DFT results

DFT (PBEsol) gives Ni4Pd2PtFe in Pmm2, No. 25 (-0.5% isotropic strain within the (010) plane) an a of 3.675 angstrom, a cell length b of 3.733 angstrom, a lattice constant c of 7.124 angstrom, a volumetric mass density of 11.87 g/cm³, an avg. NN distance r_NN of 2.490 angstrom and a minimum first-shell distance around Pt of 2.597 angstrom.
DFT (PBEsol) gives SnGeSeTe in Amm2, No. 38 an a of 5.920 angstrom, a cell length b of 5.945 angstrom, a lattice constant c of 17.88 angstrom, a volumetric mass density of 6.302 g/cm³, an avg. NN distance r_NN of 2.806 angstrom and a minimum first-shell distance around Se of 2.625 angstrom.
When TiSi2 (Fddd) is measured, a = 4.8, b = 8.268, c = 8.552 Å (diffraction, on the paper's own axes). When TiSi2 (orthorhombic, Fddd) at ambient pressure is measured, the density is 4.13 g/cm³ (X-ray density). DFT (PBEsol) predicts that C54 TiSi2 in Fddd (at 3 GPa) has an a of 4.731 angstrom, a cell length b of 8.121 angstrom, a lattice constant c of 8.456 angstrom, a volumetric mass density of 4.254 g/cm³, an avg. NN distance r_NN of 2.509 angstrom and a minimum first-shell distance around Si of 2.503 angstrom.
DFT (PBEsol) predicts that In2AlAsBi2 in P3m1, No. 156 (at a pressure of 2 GPa) has an a of 4.449 angstrom, a lattice constant c of 10.90 angstrom, a volumetric mass density of 6.657 g/cm³ and an avg. NN distance r_NN of 2.647 angstrom.
DFT (PBE) predicts that GeSiO4 in Cmmm, No. 65 (uniaxially strained by +1% along [100]) has an a of 6.188 angstrom, a cell length b of 6.210 angstrom, a lattice constant c of 2.791 angstrom, a volumetric mass density of 5.101 g/cm³, an avg. NN distance r_NN of 1.829 angstrom and a minimum first-shell distance around O of 1.805 angstrom.
When unstrained La (α, P63/mmc) is measured, the density is 6.17 g/cm³ (300 K). DFT (PBEsol) predicts that hcp lanthanum in P63/mmc, No. 194 (+1.6% isotropic strain within the (0001) plane) has an a of 3.725 angstrom, a lattice constant c of 5.868 angstrom, a volumetric mass density of 6.542 g/cm³, an avg. NN distance r_NN of 3.638 angstrom, a minimum first-shell distance around La of 3.638 angstrom and a largest La–ligand distance in the first coordination shell of 3.725 angstrom.
Experiment gives Cu2In (P63/mmc) a = 4.294, c = 5.233 Å (powder X-ray diffraction). r2SCAN meta-GGA gives eta-Cu2In in P63/mmc an a of 4.419 angstrom, a lattice constant c of 5.291 angstrom, a volumetric mass density of 8.979 g/cm³ and an avg. NN distance r_NN of 2.583 angstrom.
DFT (PBEsol) predicts that PdCo3 in C2/m, No. 12 (+0.75% isotropic strain within the (001) plane) has an a of 8.859 angstrom, a cell length b of 5.139 angstrom, a lattice constant c of 4.352 angstrom, a volumetric mass density of 10.07 g/cm³, an avg. NN distance r_NN of 2.444 angstrom and a minimum first-shell distance around Co of 2.402 angstrom.
rev-vdW-DF2 predicts that ScGe2SbTe5 in P3m1, No. 156 (+0.75% isotropic strain within the (0001) plane) has an a of 4.246 angstrom, a lattice constant c of 16.97 angstrom, a volumetric mass density of 5.953 g/cm³, an avg. NN distance r_NN of 2.938 angstrom, a minimum first-shell distance around Te of 2.892 angstrom and a largest Te–ligand distance in the first coordination shell of 3.268 angstrom.
DFT (PBEsol) predicts that SnTiHfSiO8 in I-4m2, No. 119 (at a pressure of 12 GPa) has an a of 6.386 angstrom, a lattice constant c of 6.339 angstrom, a volumetric mass density of 6.439 g/cm³, an avg. NN distance r_NN of 1.791 angstrom, a minimum first-shell distance around O of 1.619 angstrom and a largest O–ligand distance in the first coordination shell of 1.896 angstrom.
Measurements on TiS2 (hexagonal, P-3m1) find a density of 3.22 g/cm³. PBE+D3(BJ) gives c-titanium disulfide an a of 9.600 angstrom, a volumetric mass density of 3.362 g/cm³, an avg. NN distance r_NN of 2.410 angstrom and a smallest separation between any titanium atom and another atom of 2.410 angstrom.
DFT (PBE) gives CoOs4Ti6Hf3 in P63/mmc, No. 194 an a of 8.189 angstrom and a lattice constant c of 8.277 angstrom.
r2SCAN meta-GGA predicts that Ge2SSe3 in C2, No. 5 (+2.4% isotropic strain within the (001) plane) has an a of 8.519 angstrom, a cell length b of 9.635 angstrom, a lattice constant c of 8.135 angstrom, a volumetric mass density of 4.122 g/cm³, an avg. NN distance r_NN of 2.319 angstrom and a minimum first-shell distance around Se of 2.370 angstrom.
DFT (PBE) gives AlGaIn2O6 in P-6m2, No. 187 (uniaxially strained by +1% along [0001]) an a of 3.315 angstrom, a lattice constant c of 12.23 angstrom, a volumetric mass density of 6.029 g/cm³, an avg. NN distance r_NN of 1.990 angstrom, a minimum first-shell distance around In of 2.205 angstrom and a largest In–ligand distance in the first coordination shell of 2.205 angstrom.
PBE+U predicts that FeTl4F7 in F-43m, No. 216 has an a of 10.63 angstrom.
DFT (PBE) predicts that HfMoN2 in P-6m2 has an a of 3.005 angstrom, a lattice constant c of 5.564 angstrom, a volumetric mass density of 11.54 g/cm³ and an avg. NN distance r_NN of 2.202 angstrom.